DFT results

monoclinic AlCaDyIr2 (C2) by r²SCAN => volume 20 Å³ per atom
tetragonal MgSc2Sn (P4/mmm) by HSE => volume 22 Å³ per atom
CdZnS2 (Cm) by HSEsol => volume 22 Å³ per atom
monoclinic Ca2O7Ta2 (C2/m) by PET-OMAD-S (machine-learned potential) => volume 16 Å³ per atom [observed: Ca2O7Ta2 (Fd-3m): volume 12.67 Å³/atom (diffraction)]
Li3N (Pm-3m), +2% uniaxial strain along [001] by r²SCAN => volume 15 Å³ per atom [observed: unstrained Li3N (P6/mmm): volume 11.36 Å³/atom (diffraction)]
cubic CdS (F-43m) by GGA-PBEsol => volume 25 Å³ per atom [observed: volume 24.81 Å³/atom (diffraction)]
monoclinic Ag2GaGeInO6 (C2) by SCAN => volume 14 Å³ per atom
NbCo4Al (F-43m), -1.5% uniaxial strain along [001] by HSE => volume 12 Å³ per atom
rhombohedral CdPb2SnTe4 (R3m), +2% uniaxial strain along [0001] by GGA-PBEsol => volume 31 Å³ per atom
orthorhombic Mg2S3TeZn2 (Amm2) by r²SCAN => volume 23 Å³ per atom
hexagonal SZn (P6_3mc), at 5 GPa by SevenNet-0 (machine-learned potential) => volume 19 Å³ per atom [observed: SZn (10-layer polytype, P63mc) at ambient pressure: volume 19.76 Å³/atom (diffraction)]
tetragonal Fr4Na4SeTe3 (I4mm), +2% uniaxial strain along [110] by r²SCAN => volume 41 Å³ per atom
trigonal CaIO6Rh (P312) by GGA-PBEsol => volume 13 Å³ per atom
BaMnCoP2 (I-4m2) by PET-OMat-S (machine-learned potential) => volume 18 Å³ per atom
Y2ScRh3 (P4/mmm) by GGA-PBEsol => volume 18 Å³ per atom
hexagonal CHfNbSn (P6_3mc) by MACE-MPA-0 (machine-learned potential) => volume 17 Å³ per atom
rhombohedral HfNa2O6Te (R-3) by HISS+SOC => volume 12 Å³ per atom
ω-Nb, -1.5% uniaxial strain along [1-100] by WC => volume 18 Å³ per atom [observed: unstrained Nb (Im-3m): volume 17.98 Å³/atom (diffraction)]
tetragonal N2PbSi (I-42d) by WC => volume 13 Å³ per atom
orthorhombic Al2GaN4Y (Pmm2) by r²SCAN => volume 12 Å³ per atom
orthorhombic PbSi2Sn3 (Imm2), +2.4% biaxial strain in the (100) plane by PET-OMat-S (machine-learned potential) => volume 33 Å³ per atom
orthorhombic CaIn2O4 (Cmcm), +0.5% biaxial strain in the (100) plane by GGA-PBEsol => volume 13 Å³ per atom
AgErTe2 (R-3m) by HSE => volume 29 Å³ per atom
monoclinic Cl2HgO2Sn2 (C2/m) by r²SCAN => volume 22 Å³ per atom
hexagonal Ag2TeY2 (P-6m2) by GGA-PBEsol => volume 26 Å³ per atom
cubic NbO (Pm-3m), +0.5% uniaxial strain along [111] by HSE12s => volume 12 Å³ per atom [observed: unstrained NbO (Pm-3m): volume 12.44 Å³/atom (diffraction)]
orthorhombic ClLiO2 (Cmcm), at 3 GPa by HSE06+D3 => volume 12 Å³ per atom [observed: ClLiO2 (P42/ncm) at ambient pressure: volume 14.35 Å³/atom (293 K, diffraction)]
tetragonal Co4Fe (I4/m) by GGA-PBEsol => volume 11 Å³ per atom
Sc2SiGeSe6 (R3) by PET-OMAD-S+D3(BJ) (machine-learned potential) => volume 22 Å³ per atom
trigonal F6GeLiRb (P312) by PET-MAD-S 1.6 (machine-learned potential) => volume 15 Å³ per atom
hexagonal HfN3Zr2 (P-6m2) by BEEF-vdW => volume 12 Å³ per atom
tetragonal AgAl2Au (P4mm) by GGA-PBEsol => volume 16 Å³ per atom